Calculated properties

lead(II) fluoride (PbF$_2$) (Fm$\bar{3}$m)
functional: PET-OMAD-S (machine-learned potential)
remark: without LO-TO splitting
ω$_{max}$(Γ): 239 1/cm
lab value: highest zone-centre phonon = 257 cm⁻¹ (300 K, Raman scattering)

NiAs-type lanthanum monoiodide
functional: r2SCAN
compression modulus: 44 GPa

lithium borocarbide (LiBC) (P6$_3$/mmc), +1% uniaxial strain along [1-100]
functional: PBEsol
longitudinal wave velocity of the polycrystalline aggregate: 12.34 km/s
v$_t$ (polycrystal): 7.870 km/s
Debye temperature Θ$_D$ from the average sound velocity: 1311 K

diplatinum silicide (Pt$_2$Si) (I4/mmm), at 3 GPa
functional: PBEsol
resistivity–mean free path product in the basal plane: 17.42 10⁻¹⁶ Ω m²
c-axis resistivity–mean free path product: 6.184 10⁻¹⁶ Ω m²

fcc calcium (Fm$\bar{3}$m), -1.5% biaxial strain in the (001) plane
functional: PBEsol
near-Fermi-level density of states (DOS, window half-width ≈ 0.2 eV): 1.281 states/eV per atom
mean carrier speed at the Fermi energy: 3.594 10⁵ m/s
unscreened plasma energy averaged over polarisation directions: 4.005 eV
ħω_p,ab: 4.034 eV
Drude plasma frequency for light polarized along c: 3.945 eV
ρ × λ (directional average): 12.11 10⁻¹⁶ Ω m²

D022 tantalum trialuminide
functional: PET-OMat-S (machine-learned potential)
compression modulus: 130 GPa

MgCdHgS$_3$ (P3m1)
functional: PET-OMAD-S (machine-learned potential)
G$_{VRH}$: 15.57 GPa
Young's modulus E in the Hill approximation: 42.86 GPa
second-order elastic constant C$_{11}$: 83.99 GPa
second-order elastic constant C$_{12}$: 47.80 GPa
second-order elastic constant C$_{13}$: 41.71 GPa
second-order elastic constant C$_{33}$: 88.94 GPa

ordered Sn$_{0.125}$Si$_{0.875}$ (P3m1)
functional: PBEsol
Debye temperature Θ$_D$ from the average sound velocity: 462.4 K

zinc silicon nitride (ZnSiN$_2$) (P3m1), at 1.5 GPa
functional: HSE06@PBE
calculated bandgap: 2.28 eV

β-cristobalite silicon dioxide (I$\bar{4}$2d), -3% biaxial strain in the (001) plane
functional: PBEsol
compression modulus: 26 GPa
lab value: unstrained SiO2 (amorphous): bulk modulus = 38 GPa (293 K)

NaAg2 (Fd-3m), +1.5% biaxial strain in the (001) plane
functional: r2SCAN
c-axis resistivity–mean free path product: 13.73 10⁻¹⁶ Ω m²

YScAlN$_3$ (P3m1)
functional: PET-OMAD-S (machine-learned potential)
G$_{VRH}$: 117.0 GPa
Young's modulus E in the Hill approximation: 292.9 GPa
second-order elastic constant C$_{11}$: 361.4 GPa
second-order elastic constant C$_{12}$: 129.4 GPa
second-order elastic constant C$_{13}$: 92.35 GPa
second-order elastic constant C$_{33}$: 416.0 GPa

Zr2Ni (I4/mcm)
functional: LDA
volume: 17.2 Å³ per atom
lab value: volume = 18.47 Å³/atom (diffraction)

Cd$_2$BeSe$_3$ (I$\bar{4}$m2)
functional: PET-OMAD-S (machine-learned potential)
second-order elastic constant C$_{44}$: 25.80 GPa
VRH Poisson's ratio: 0.339
longitudinal wave velocity of the polycrystalline aggregate: 3.968 km/s
v$_t$ (polycrystal): 1.959 km/s
Debye temperature Θ$_D$ from the average sound velocity: 227.1 K

nickel carbide (Ni$_3$C) (P6$_3$22), on the lattice of Ni3N
functional: r2SCAN
calculated bandgap: 0.00 eV

Zn$_3$Au (Fm$\bar{3}$m)
functional: PET-OMAD-S (machine-learned potential)
heat of formation: -0.12 eV atom⁻¹
lab value: Zn3Au (Pm-3n): formation enthalpy = -93.8 kJ/mol (298 K)